| Formula | Symmetry | Case | measured | Functional | V/N [A^3/atom] |
|---|---|---|---|---|---|
| Ti2W3Pt | P4/mmm | - | - | DFT (r2SCAN) | 15.7 |
| Bi4As2S3 | P-3m1 | - | - | r2SCAN+rVV10 | 26.4 |
| SrCo2NbN3 | Cmcm | - | - | DFT (r2SCAN) | 15.5 |
| CoInIrS4 | C2/m | - | - | r2SCAN+rVV10 | 18.8 |
| BaNb2Co2As4 | Pmna | - | - | DFT (r2SCAN) | 22.4 |
| Cr2GaN | P6_3/mmc | - | - | DFT (r2SCAN) | 11.6 |
| Mn2PdBi2 | P3m1 | - | - | r2SCAN+rVV10 | 22.4 |
| Ag4CdFe2SnO8 | P1 | - | - | DFT (r2SCAN) | 13.6 |
| Nb12CrMn3 | Fm-3 | - | - | DFT (r2SCAN) | 17.2 |
| Ba4CuAlSb4 | I222 | - | - | r2SCAN+rVV10 | 35.4 |
| Zn3ZrO5 | Cmcm | - | - | DFT (r2SCAN) | 10.3 |
| Y2Pt3Si | P-1 | - | - | DFT (r2SCAN) | 19.2 |
| YBiS3 | P2_1/m | spin-restricted | - | r2SCAN+rVV10 | 23.8 |
| CrTiNb8O7 | P4/mmm | - | - | DFT-PBEsol | 12.5 |
| MgFe2O4 | I-43d | - | MgFe2O4 (P4122): volume 9.98 Å³/atom (diffraction) | DFT (r2SCAN) | 16.6 |
| ZnCo4Fe6GeO16 | Cm | - | - | r2SCAN+U | 10.7 |
| BaMnTaN3 | C2/c | - | - | DFT (r2SCAN) | 14.7 |
| Ba2GaGe2 | Cmcm | - | - | DFT (r2SCAN) | 29.9 |
| Ge3Sb4 | R-3m | - | - | r2SCAN+rVV10 | 28.0 |
| GeSi2O2 | C2 | - | - | DFT (r2SCAN) | 17.4 |
| In2SiTe5 | P-1 | no spin | - | r2SCAN+rVV10 | 35.3 |
| TiIn2Ge | Pmmn | - | - | DFT (r2SCAN) | 21.5 |
| Ba3MoS6 | C2 | - | - | DFT (r2SCAN) | 28.2 |
| Fe3Pt | P4/mbm | - | Fe3Pt (Pm-3m): volume 12.97 Å³/atom (diffraction) | DFT (r2SCAN) | 13.1 |